We ran rigid-ion Morse (force field) on ordered MgSi0.5Ge0.5O3 (R3) and found that its mean atomic volume is 9.6 Å³/atom.

We ran DFT (PBEsol) on the Al1 Ga1 N1 P1 (11-20) surface (P3m1) (7.0 Å thin film) and found that its calculated bandgap is 1.08 eV.

We ran DFT-LDA on an ultrathin sheet of HfTaSe4 (hafnium tantalum selenide) (P2/m) (number of layers: 1) and found that its cleaving energy is 0.38 J/m^2.

When palladium ditelluride (Pa-3) is calculated with r2SCAN meta-GGA, the calculated energy gap between occupied and unoccupied states is 0.000 eV.

We ran DFT (PBEsol) on chlorine at the carbon position (site 1 of 3) in Hf6C5 (hafnium carbide) (C2/m) (20% Cl doping) and found that its density of states within about 0.4 eV of the Fermi energy is 0.334 states/eV per atom.

When the intermetallic Al3Ni2 (10-11) surface (R-3m) (4.7 Å thin film) is calculated with DFT (PBEsol), the surface energy σ is 1.68 J/m^2.

When MgHg2ZnTe4 (I-4) is calculated with PBE+D3(BJ), the elastic modulus C44 is 16.75 GPa and the largest normal-mode wavenumber at the simulation cell's Brillouin-zone center is 266.5 cm-1.

We ran PBE+D3(BJ) on phosphorus at the sulfur position (site 2 of 2) in 4H-tin disulfide (on 1 of 16 sublattice sites) and found that its substitution energy E_sub is 2.25 eV.

We ran BLYP on TiCrTa2O8 (titanium chromium tantalum oxide) (Imm2) and found that its density of states within about 0.4 eV of the Fermi energy is 0.392 states/eV per atom, its spin polarization around the Fermi energy is 15.11 % and its maximum spin magnetic moment on a single atom is 2.819 μB.

When Cu4IBr3 (P-43m) is calculated with PBE0, the calculated bandgap is 3.02 eV.

When oxygen at the nitrogen position (next to 3 Al and 1 In) in ordered In0.5Al0.5N (Pmn2_1) (25% O doping) is calculated with r2SCAN meta-GGA, the a-axis lattice constant is 3.244 Å, the lattice constant b is 6.131 Å, the lattice parameter c is 5.239 Å, the average bond length at the dopant site (4 nearest neighbors) is 2.084 Å and the change in cell volume per atom is 2.034 %.

We ran PET-OMat-S (machine-learned potential) on As1 Cu1 Si1 Zr1 (P4/nmm) and found that its enthalpy of formation is -0.61 eV per atom.

As measured, K3Sb (cubic, Fm-3m) has a band gap of 1.4 eV (p-type). When the cubic potassium antimonide (110) surface (5.9 Å thin film) is calculated with DFT (PBEsol), the calculated bandgap is 0.23 eV.

We ran r2SCAN+rVV10 on intermetallic HfNi3 (R-3m) and found that its mean atomic volume is 12.4 Å³/atom.

We ran DFT (PBE) on the (100) surface of Co2HfSi2 (I4/mmm) (7.4 Å film) and found that its work function Φ is 4.62 eV.

We ran MACE-MPA-0 (machine-learned potential) on the (010) surface of Mg4CdO5 (Immm) (4.3 Å film) and found that its surface energy σ is 0.61 J/m^2.

We ran DFT (PBE) on the intermetallic RuFe2Ni (110) surface (P4/mmm) (6.3 Å thin film) and found that its density of states within about 0.2 eV of the Fermi energy is 1.533 states/eV per atom, its spin polarization around the Fermi energy is -9.66 % and its maximum spin magnetic moment on a single atom is 2.987 μB.

We ran SCAN on Sn substituting for In in Sc2InN3 (P-3m1) (1 in 8) (remark: doubtful: it includes the strain energy of another functional's geometry) and found that its substitution energy E_sub is 0.84 eV.

We ran DFT-LDA on P substituting for Se in SiSe2 (C2/c) (1 in 24) and found that its net spin magnetization integrated over the cell is 1 μB and its maximum spin magnetic moment on a single atom is 0.639 μB.

When a neutral Sc vacancy in ScAgO2 (P63/mmc) (32-atom cell, from the pure elements) is calculated with DFT (PBE), the E_f is 12.20 eV.

When cesium hexaiodostannate double perovskite is calculated with DFT (PBE), the calculated largest energy gap near the Fermi level is 2.263 eV and the calculated energy gap between occupied and unoccupied states is 0.266 eV.

When nitrogen at the oxygen position (3-fold site) in beta-K2SO4-type barium orthosilicate (on 1 of 16 sublattice sites) is calculated with DFT (PBEsol) (remark: doubtful), the maximum spin magnetic moment on a single atom is 0.267 μB.

We ran PBEsol+D3(BJ) on the intermetallic LiAg2Cd (110) surface (Fm-3m) (9.1 Å thin film) (remark: doubtful) and found that its density of states within about 0.2 eV of the Fermi energy is 0.417 states/eV per atom.

We ran DFT (PBEsol) on the intermetallic AgInSn (010) surface (Amm2) (5.2 Å thin film) and found that its density of states within about 0.2 eV of the Fermi energy is 0.502 states/eV per atom.

When neutral antisite silicon on the iridium sublattice in ThCr2Si2-type YIr2Si2 (supercell of 25 atoms) is calculated with r2SCAN meta-GGA, the mean radial shift ⟨Δr⟩ of the defect's first neighbours (negative if inward) is 0.053 Å and the max. displacement of host atoms is 0.055 Å.

When a neutral native boron interstitial in yttrium nickel borocarbide (I4/mmm) (supercell of 30 atoms) is calculated with DFT (PBEsol), the max. displacement of host atoms is 0.175 Å.

We ran DFT (PBEsol) on the neutral manganese vacancy in Rb2MnTe2 (rubidium manganese telluride) (C2/c) (30-atom supercell, referenced to the pure elements) and found that its E_f is 0.80 eV.

When an ultrathin sheet of Nb1 S2 Se2 W1 (Cm) (2-layer-thick film) is calculated with PBE+D3(BJ), the density of states within about 0.2 eV of the Fermi energy is 0.545 states/eV per atom.

When a neutral Ge interstitial in SnGeSSe3 (P3m1) (24-atom cell, from the pure elements) is calculated with r2SCAN meta-GGA (remark: doubtful: it includes the strain energy of another functional's geometry), the E_f is 0.58 eV.

As measured, GaSe (P-6m2) has an ionisation energy of 5.4 eV (ultraviolet photoemission in ultrahigh vacuum). We ran optB86b-vdW on an ultrathin sheet of 2H beta-gallium selenide (3-layer-thick film) and found that its valence band maximum below the vacuum level is 5.47 eV.

When sulfur at the nitrogen position in wurtzite gallium nitride (on 1 of 18 sublattice sites) is calculated with SevenNet-l3i5 (machine-learned potential), the substitution energy E_sub is 1.18 eV.

When YIn2AlN4 (Pmm2) is calculated with SevenNet-0 (machine-learned potential), the mean atomic volume is 12.6 Å³/atom.